Calculated properties

Task: estimate the LDA (VWN) result for ordered Mo0.5W0.5S2 in P-6m2, no. 187.
Answer: calculated direct band gap 1.512 eV
In experiments on Mo0.5W0.5S2 (alloy, 2H, P63/mmc), the smallest direct gap is 1.94 eV (80 K, reflectance spectroscopy).